First-principles data

When a (111)-oriented slab of NbW (slab thickness of about 7 Å) is calculated with LDA, the density of states within about 0.2 eV of the Fermi energy is 1.102 states/eV per atom.

We ran rVV10 on a sheet of MgSb2F8 (space group C2/m) (2 layers) and found that its EA is 2.21 eV.

When FrMnSb (space group P4/nmm) is calculated with HSE06, the calculated maximum gap around the Fermi energy is 1.306 eV, the calculated E_LUMO − E_HOMO is 1.306 eV and the largest local spin magnetic moment μ_spin is 4.618 μ_B.

We ran r2SCAN on a (001)-oriented slab of VCuAl (thickness of about 8 Å, with substitution of the outermost Cu by Mn) and found that its E_vac − E_F is 3.73 eV.

When a nanosheet of MgCdI4 (space group P2/m) (2L) is calculated with r2SCAN, the EA is 4.00 eV.

Measurements on bulk La2CrO6 (C2/c) find a band gap of 2.39 eV (powder, diffuse reflectance absorption edge). When the (001) surface of La2CrO6 (space group C2/c) (12.0 Å film) is calculated with r²SCAN+rVV10, the calculated electronic band gap is 1.98 eV.

We ran PBEsol on Zr3CuAl3Si2 (space group P31m) and found that its density of states within about 0.4 eV of the Fermi energy is 0.401 states/eV per atom.

We ran r2SCAN on PdIn3 (space group Cmcm) and found that its average volume per atom is 21.8 A^3/atom.

We ran r2SCAN on CsKNaP (space group P-3m1) and found that its a-axis lattice constant is 5.224 Å and its length of lattice vector c is 11.85 Å.

We ran MACE-MPA-0 (machine-learned potential) on Sr2NiAgAl4 (space group Pm) and found that its average volume per atom is 22.3 A^3/atom.

When the (11-20) face of La3BiS2 (space group P-3m1) (t_film = 6.4 Å) is calculated with PBEsol, the specific surface energy is 0.98 J/m².

We ran r2SCAN on the (11-20) face of CsReF6 (space group R-3) (t_film = 12.1 Å) and found that its ionization potential is 6.07 eV.

We ran HSE06 on the (010) surface of Pd4CuSn (space group C2/m) (4.3 Å film) and found that its E_vac − E_F is 4.63 eV.

When boron on the carbon site (next to 3 Hf and 3 Zr) in Hf3Zr2C2N3 (space group Cm) (1 in every 6 substituted) is calculated with PBEsol, the density of states within about 0.4 eV of the Fermi energy is 0.247 states/eV per atom.

When SrPtO3 (space group R-3) is calculated with SevenNet-0 (machine-learned potential), the softest optical mode frequency at q = 0 (negative if unstable) is 101.6 cm-1.

When AuCoS2 (space group R-3m) is calculated with PET-OMat-S (machine-learned potential), the C44 is 30.63 GPa, the polycrystalline Poisson's ratio ν (Hill average) is 0.331, the longitudinal wave speed c_L in a polycrystal is 4.532 km s⁻¹, the transverse wave speed c_T in a polycrystalline solid is 2.280 km s⁻¹ and the Debye temperature (elastic) is 295.6 K.